Tl3AgI5 (P-62c): calculated and measured properties

Volume
- lab: 35.44 Å³/atom (diffraction)
- calculated, r²SCAN+rVV10: 34.66 Å³/atom